{"compound": "ScInGaN3", "space_group": "P3m1", "system": "+2.25% biaxial strain in the (0001) plane", "method": "PBEsol", "volume [Å³/atom]": 11}
{"compound": "MgSnN2", "space_group": "R-3m, rhombohedral", "method": "PET-OMat-S (machine-learned potential)", "volume [Å³/atom]": 12}
{"compound": "wurtzite AlN", "space_group": "P63mc", "system": "+2% biaxial strain in the (0001) plane", "method": "PET-OMat-S (machine-learned potential)", "volume [Å³/atom]": 11, "lab value": "unstrained AlN (P63mc): volume = 10.43 Å³/atom (diffraction)"}
{"compound": "L12 AgPt3", "method": "LAK", "volume [Å³/atom]": 17, "lab value": "volume = 14.83 Å³/atom (diffraction)"}
{"compound": "cubic AlSb", "method": "WC", "volume [Å³/atom]": 30, "lab value": "volume = 28.86 Å³/atom (diffraction)"}
{"compound": "MgZnO2", "space_group": "P-6m2, hexagonal", "system": "+1% biaxial strain in the (0001) plane", "method": "PET-MAD-S 1.6 (machine-learned potential)", "volume [Å³/atom]": 11}
{"compound": "Ge3Si", "space_group": "P-4m2", "system": "-3% biaxial strain in the (001) plane", "method": "PBE", "volume [Å³/atom]": 22}
{"compound": "NbWCN", "space_group": "P3m1, trigonal", "method": "AM05", "volume [Å³/atom]": 11}
{"compound": "B2 RuAl", "space_group": "Pm-3m, cubic", "system": "at 12 GPa", "method": "PET-OMAD-S (machine-learned potential)", "volume [Å³/atom]": 12, "lab value": "RuAl (Pm-3m) at ambient pressure: volume = 13.39 Å³/atom (diffraction)"}
{"compound": "MoPt", "space_group": "Pmma", "method": "LDA", "volume [Å³/atom]": 15}
{"compound": "AuInBi", "space_group": "P4/nmm, tetragonal", "method": "r²SCAN", "volume [Å³/atom]": 26}
{"compound": "α-AlF3", "space_group": "R-3c", "system": "at 2.5 GPa", "method": "PET-MAD-S 1.6+D3(BJ) (machine-learned potential)", "volume [Å³/atom]": 10, "lab value": "AlF3 (R-3c) at ambient pressure: volume = 10.90 Å³/atom (diffraction)"}
{"compound": "Nb2Zr2CN", "space_group": "P4mm, tetragonal", "method": "PET-MAD-S 1.6 (machine-learned potential)", "volume [Å³/atom]": 15}
{"compound": "beta-Mg2Si", "system": "+0.8% uniaxial strain along [111]", "method": "WC", "volume [Å³/atom]": 21, "lab value": "unstrained Mg2Si (Fm-3m): volume = 21.34 Å³/atom (diffraction)"}
{"compound": "antifluorite K2Se", "method": "r²SCAN", "volume [Å³/atom]": 38, "lab value": "volume = 37.69 Å³/atom (diffraction)"}
{"compound": "Li2PdGa", "space_group": "F-43m, cubic", "method": "LDA", "volume [Å³/atom]": 13}
{"compound": "MoVC2", "space_group": "P-3m1, trigonal", "method": "LDA", "volume [Å³/atom]": 10}
{"compound": "NiCuAl3", "space_group": "P3m1, trigonal", "method": "PBEsol", "volume [Å³/atom]": 14}
{"compound": "hexagonal close-packed Li", "method": "PBEsol", "volume [Å³/atom]": 20, "lab value": "volume = 21.34 Å³/atom (78 K, diffraction)"}
{"compound": "Mo3TiN4", "space_group": "Pm-3m, cubic", "method": "PBEsol", "volume [Å³/atom]": 10}
{"compound": "A15 Nb3Sb", "method": "LAK", "volume [Å³/atom]": 19, "lab value": "volume = 18.24 Å³/atom (diffraction)"}
{"compound": "Sr4TeO3", "space_group": "Pm-3m, cubic", "method": "PBE", "volume [Å³/atom]": 24}
{"compound": "zincblende AlP", "system": "+1.5% biaxial strain in the (001) plane", "method": "PBEsol", "volume [Å³/atom]": 21}
{"compound": "antiperovskite Ti3InC", "method": "PET-OMAD-S (machine-learned potential)", "volume [Å³/atom]": 15}